YFCl2 (space group P63/mmc), on the lattice of YFBr2; rVV10 (remark: without LO-TO splitting); highest zone-center phonon frequency: 354 cm⁻¹
ScLi3As2 (space group P-3m1, No. 164), at the lattice parameters of Li3GdAs2; PET-OMat-S (machine-learned potential) (remark: without LO-TO splitting); highest zone-center phonon frequency: 417 cm⁻¹
In2Sc3YN6 (space group P3m1, No. 156), +4.5% biaxial strain in (10-10), no Poisson relaxation; DFT-r2SCAN (remark: without LO-TO splitting); highest zone-center phonon frequency: 577 cm⁻¹
NiAu3 (space group P4/mmm), -3% biaxial strain in the (001) plane; EAM (force field) (remark: without LO-TO splitting); highest zone-center phonon frequency: 196 cm⁻¹
Cu2SrF6 (space group P-31m, No. 162), at the lattice parameters of SrNi2F6; DFT-PBEsol (remark: without LO-TO splitting); highest zone-center phonon frequency: 435 cm⁻¹
Na3TeF (space group Pm-3m, No. 221), biaxially strained by -1.6% in the (001) plane; DFT-HSE06 (remark: without LO-TO splitting); highest zone-center phonon frequency: 263 cm⁻¹
hexagonal GaTe (space group P6_3/mmc, No. 194), uniaxial [1-100] strain of -1.2%; HSE06+D3 (remark: without LO-TO splitting); highest zone-center phonon frequency: 290 cm⁻¹ [measured: GaTe (P63/mmc): highest zone-centre phonon 287 cm⁻¹ (by Raman spectroscopy, on a film)]
ordered Ta0.5Nb0.5VO5 (space group Amm2, No. 38); PBEsol+U (remark: without LO-TO splitting); highest zone-center phonon frequency: 981 cm⁻¹
Sr5OSe4 (space group I4/mmm, No. 139), pressurized to 1 GPa; PET-MAD-S 1.6 (machine-learned potential) (remark: without LO-TO splitting); highest zone-center phonon frequency: 335 cm⁻¹
AlTa3C (space group Cmcm, No. 63); DFT-PBEsol (remark: without LO-TO splitting); highest zone-center phonon frequency: 700 cm⁻¹
RhCu2CsCl6 (space group R-3, No. 148), pressurized to 6 GPa; DFT-r2SCAN (remark: without LO-TO splitting); highest zone-center phonon frequency: 342 cm⁻¹
Hf2FeLiO6 (space group R3, No. 146); DFT-PBEsol (remark: without LO-TO splitting); highest zone-center phonon frequency: 691 cm⁻¹